{"compound": "MgSiO3", "space_group": "C2/m", "experiment": "MgSiO3 (Pnma): shear modulus = 177 GPa (Brillouin scattering); MgSiO3 (orthorhombic): Poisson's ratio = 0.216 (single crystal, 298 K, Hill average from single-crystal elastic constants, Brillouin scattering); MgSiO3 (perovskite, Pnma): longitudinal speed of sound = 11.04 km/s (298 K, Brillouin scattering); MgSiO3 (phase not stated): Young's modulus = 90 GPa (ceramic)", "method": "LDA", "orientationally averaged effective hole mass (harmonic average) [m₀]": 2.401, "isotropic shear modulus μ (Hill approximation) [GPa]": 91.78, "E_Hill [GPa]": 229.3, "Poisson's ratio from the Hill-averaged bulk and shear moduli": 0.249, "vL (polycrystal) [km/s]": 8.950}
{"compound": "TiSnSe4", "space_group": "P3m1", "method": "LDA", "elastic stiffness coefficient c44 [GPa]": 6.42, "Poisson's ratio from the Hill-averaged bulk and shear moduli": 0.280}
{"compound": "Sn2SSe", "space_group": "P4/mmm", "system": "in the unit cell of Pb2SSe", "method": "PET-OMAD-S (machine-learned potential)", "bulk elastic modulus [GPa]": 33}
{"compound": "Ca2BiTaO6", "space_group": "I4/m", "method": "RPBE", "calculated electronic band gap [eV]": 2.62}
{"compound": "AlGaN2", "space_group": "P3m1", "method": "HSE06", "calculated minimum direct energy gap [eV]": 4.227}
{"compound": "Zr3Cu", "space_group": "Pm-3m", "method": "r2SCAN", "lattice parameter a [Å]": 4.302, "calculated density [g cm⁻³]": 7.033, "average nearest-neighbor distance [Å]": 3.042}
{"compound": "MnPtNi", "space_group": "P3m1", "method": "PBEsol", "remark": "not the ground state", "magnetic moment [Bohr magnetons per atom]": 1.44}
{"compound": "Ti2GeO3", "space_group": "P-6m2", "method": "PBEsol", "average volume per atom [Å³/atom]": 10.9}
{"compound": "CaPbTi2O6", "space_group": "Pmm2", "method": "r2SCAN", "calculated electronic band gap [eV]": 2.78}
{"compound": "Cd2SeTe", "space_group": "P-4m2", "system": "under biaxial strain of -2.4% in the (001) plane, other dimensions fixed", "method": "PBE+SOC", "remark": "without LO-TO splitting", "maximum zone-center phonon frequency (no LO-TO splitting) [1/cm]": 183}
{"compound": "Co3HgC", "space_group": "Pm-3m", "method": "PBE", "magnetic moment [Bohr magnetons per atom]": 0.23}
{"compound": "In5Al2Sb7", "space_group": "R3m", "method": "MACE-MPA-0 (machine-learned potential)", "isotropic shear modulus μ (Hill approximation) [GPa]": 18.47, "E_Hill [GPa]": 48.37, "elastic stiffness coefficient c11 [GPa]": 72.29, "elastic stiffness coefficient c12 [GPa]": 29.64, "elastic stiffness coefficient c13 [GPa]": 24.42, "elastic stiffness coefficient c33 [GPa]": 79.75}
{"compound": "NbSe2", "system": "2D form, under an in-plane biaxial strain of +2.4%", "method": "LDA", "average DOS within approximately ±0.2 eV of the Fermi level [states/eV per atom]": 0.900, "ΔE vs. the undeformed cell [meV atom⁻¹]": 13.91, "mean normal membrane stress (tension positive) [N/m]": 2.935}
{"compound": "Fe4N", "space_group": "Pm-3m", "experiment": "formation enthalpy = -11.1 kJ/mol (γ', 298 K)", "method": "vdW-DF-C09", "E_form [eV atom⁻¹]": -0.20}
{"compound": "cubic NaMgF3", "method": "HSE06@PBE", "calculated electronic band gap [eV]": 8.31}
{"compound": "GePbCSn", "space_group": "Pmm2", "method": "r2SCAN", "remark": "doubtful: it relaxed to a cell whose proportions differ from the given one's by over 8%", "average DOS within approximately ±0.2 eV of the Fermi level [states/eV per atom]": 0.237, "⟨vF⟩ [10⁵ m/s]": 6.787}
{"compound": "NbSbI", "space_group": "R3m", "method": "LDA", "average DOS within approximately ±0.2 eV of the Fermi level [states/eV per atom]": 0.994, "⟨vF⟩ [10⁵ m/s]": 2.650}
{"compound": "CaSrZr2O6", "space_group": "Amm2", "method": "PBE", "E_form [eV atom⁻¹]": -3.23}
{"compound": "In3Ga2P5", "space_group": "R3m", "method": "r²SCAN+D3(BJ)", "electron effective mass [m₀]": 0.11}
{"compound": "InGaZnO4", "space_group": "R3m", "system": "-1.5% [0001] uniaxial strain", "method": "PBEsol", "remark": "doubtful", "orientationally averaged effective hole mass (harmonic average) [m₀]": 1.024}
{"compound": "WMoSe4", "space_group": "P-3m1", "method": "rev-vdW-DF2", "electron effective mass [m₀]": 0.58}
{"compound": "AsI3", "space_group": "R-3", "method": "HSE06@PBE", "calculated minimum direct energy gap [eV]": 2.773}
{"compound": "GeSb2Te4", "system": "2D form", "method": "MACE-MPA-0 (machine-learned potential)", "remark": "without LO-TO splitting", "maximum zone-center phonon frequency (no LO-TO splitting) [1/cm]": 182}
{"compound": "HfSnO4", "space_group": "Cmmm", "system": "at p = 5 GPa", "method": "PBEsol", "calculated minimum direct energy gap [eV]": 2.469}